First-principles data

WMoS3Se (P3m1), +0.8% (0001) biaxial strain / PET-OMAD-S+D3(BJ) (machine-learned potential) / V/N: 17.2 Å^3/atom
NiPdRh4S8 (nickel palladium rhodium sulfide) (F-43m) / MACE-MPA-0 (machine-learned potential) / V/N: 17.1 Å^3/atom
CsW2P2 (cesium tungsten phosphide) (I4/mmm) / PBEsol / V/N: 22.3 Å^3/atom
Pt (Fm-3m) / LDA / V/N: 14.7 Å^3/atom [lab value: volume 15.09 Å³/atom (diffraction)]
Ta6CN2 (P-31m), ordering with P-31m symmetry, 67% of pairs unlike / PET-OMat-S (machine-learned potential) / V/N: 13.6 Å^3/atom
HfZr4O10 (hafnium zirconium oxide) (I4/m), +1% (100) biaxial strain / PBE / V/N: 11.3 Å^3/atom
Ruddlesden-Popper Sr3Fe2O6, -1.2% (110) biaxial strain / PET-OMat-S (machine-learned potential) / V/N: 14.1 Å^3/atom
In7AlSb7As (Pm) / PBE+D3 / V/N: 34.2 Å^3/atom